Calculated properties

According to DFT-r2SCAN, Mg2CdZn5O8 (Cm) (-0.5% biaxial strain in the (001) plane) has an a-axis lattice constant of 21.72 Å, a cell parameter along the b axis of 3.270 Å, a lattice parameter c of 5.740 Å, a D_calc of 5.190 g/cm³, a nearest-neighbor distance averaged over all atoms of 1.979 Å and a smallest first-neighbour distance of oxygen of 1.930 Å.

At the MACE-MPA-0 (machine-learned potential) level, WO2 (Fm-3m) (under an applied pressure of 6 GPa) shows a V/N of 10.4 Å^3/atom. As measured, WO2 (P21/c) at ambient pressure has a volume of 11.09 Å³/atom (diffraction).

According to PET-OMat-S+D3(BJ) (machine-learned potential), In3AlPAs3 (R3m) (under biaxial strain of -0.75% in the (0001) plane) has a strain energy Es of 1.249 meV/atom and an average in-plane stress (σxx + σyy)/2 (tensile > 0) of -0.994 GPa.

At the r2SCAN+D3(BJ) level, MgP2TiTe6 (C2) (remark: not the ground state) shows a N(EF) of 0.591 states/eV per atom, a spin polarization near EF of 51.14 % and a max. atomic spin moment ms of 0.883 μB.

According to DFT-PBE, an ultrathin sheet of SnCdS2 (at the lattice parameters of SnCdSe2) (remark: doubtful) has an electron affinity χ of 4.15 eV.

According to DFT-HSE06, rock-salt NaBr (under biaxial strain of -0.75% in the (111) plane) has a calculated bandgap energy of 5.20 eV. In the lab, unstrained NaBr (Fm-3m) shows a band gap of 7.1 eV.

According to GFN1-xTB (tight binding), ZrGeSi4N8 (Pm) (remark: doubtful) has a reciprocal of the direction-averaged inverse hole effective mass of 2.264 mₑ.

At the DFT-r2SCAN level, TaMo3N4 (P2/m) shows a density of states within about 0.2 eV of the Fermi energy of 0.460 states/eV per atom.

According to DFT-PBEsol, InBNSb (Pmm2) has a V/N of 17.8 Å^3/atom.

At the GW (G0W0 from PBE) level, matlockite (PbFCl) (under an applied pressure of 6 GPa) shows a calculated bandgap energy of 5.06 eV. Experiment gives PbFCl (P4/nmm) at ambient pressure a band gap of 5.2 eV (single crystal, reflection spectroscopy).

At the PBE+D3(BJ) level, Ga2SeS (P-6m2) shows a frequency of the lowest Γ-point optical mode (negative values denote imaginary frequencies) of 20.79 1/cm.

At the DFT (LDA) level, Ge (remark: without LO-TO splitting) shows a highest Γ-point phonon frequency of 295 1/cm. When it is measured, the highest zone-centre phonon is 301 cm⁻¹ (diamond type, Raman scattering).

At the PBE+D3(BJ) level, NbWO4 (P-6m2) (under biaxial strain of +1.5% in the (0001) plane) (remark: doubtful) shows a strain energy Es of 9.857 meV/atom.

At the DFT (LDA) level, chalcopyrite AgInSe2 (I-42d) (+1% biaxial strain in the (001) plane) shows a strain energy Es of 0.744 meV/atom and an average in-plane stress (σxx + σyy)/2 (tensile > 0) of 0.446 GPa.

According to HSE03, GaBNSb (P-6m2) has a calculated bandgap energy of 0.00 eV.

According to PET-OMat-S (machine-learned potential), TaNb3P4 (C2) (-1.5% biaxial strain in the (001) plane) (remark: without LO-TO splitting) has a highest Γ-point phonon frequency of 413 1/cm.

At the DFT-PBEsol level, TiRuIrAl (P4mm) (remark: doubtful) shows a Hill shear modulus of 126.0 GPa, an E_VRH of 321.5 GPa, an elastic tensor component C11 of 390.8 GPa, an elastic tensor component C12 of 167.8 GPa, an elastic tensor component C13 of 150.1 GPa and an elastic tensor component C33 of 438.7 GPa.

At the DFT-PBEsol level, Ca2ZnO3 (P-6m2) shows a calculated bandgap energy of 1.47 eV.

According to DFT-PBEsol, Fe2Co3Ni3 (P-4m2) (under biaxial strain of +1% in the (001) plane) has a net magnetic moment μ of 1.46 Bohr magnetons per atom.

According to optB86b-vdW, ScB3N4 (Imm2) (under an applied pressure of 3 GPa) has a calculated bandgap energy of 1.14 eV.

At the PW91 level, Zr3Mo2CrN6 (P3m1) (remark: not the ground state) shows a net magnetic moment μ of 0.19 Bohr magnetons per atom.

According to DFT-PBEsol, H2ZnSiO4 (Pm) has a calculated bandgap energy of 3.26 eV.

At the DFT-r2SCAN level, ZnAl2Se4 (I-4) (-3% strain applied along the [001] axis) (remark: without LO-TO splitting) shows a highest Γ-point phonon frequency of 376 1/cm.

According to DFT-PBE, Pb2ZrTiO6 (Amm2) (remark: doubtful) has an average electron effective mass of 0.81 mₑ.

At the DFT (LDA) level, CdCl2-type NiI2 (R-3m) shows a net magnetic moment μ of 0.00 Bohr magnetons per atom.

According to DFT-PBE, Fe4SnSi3 (R3) (-0.5% strain applied along the [0001] axis) has a V/N of 12.5 Å^3/atom.

According to PBE0, CsPbCl3 (Pnma) has a calculated bandgap energy of 4.95 eV.

At the DFT (LDA) level, GaNO4 (I-4) shows a frequency of the lowest Γ-point optical mode (negative values denote imaginary frequencies) of 159.2 1/cm.

At the HSE06@PBE level, Li2SrNb2O7 (Cmcm) (+1.5% biaxial strain in the (001) plane) shows a calculated bandgap energy of 3.68 eV.

At the rev-vdW-DF2 level, PbSi3C2Ge2 (P3m1) shows a formation enthalpy of 0.21 eV per atom.

According to DFT-PBEsol, an ultrathin sheet of Hf2ZrTi2S10 (uniaxially strained in-plane by +0.5%, normal to a shortest lattice vector) has an a-axis lattice constant of 6.086 Å, a cell parameter along the b axis of 17.66 Å, a nearest-neighbor distance averaged over all atoms of 2.451 Å, a height difference Δz between the highest and lowest atoms of 2.885 Å, a smallest first-neighbour distance of sulfur of 2.428 Å and a longest S bond length in the first coordination shell of 2.543 Å.

According to DFT (LDA), ZrVN2 (P4/mmm) has a net magnetic moment μ of 0.17 Bohr magnetons per atom.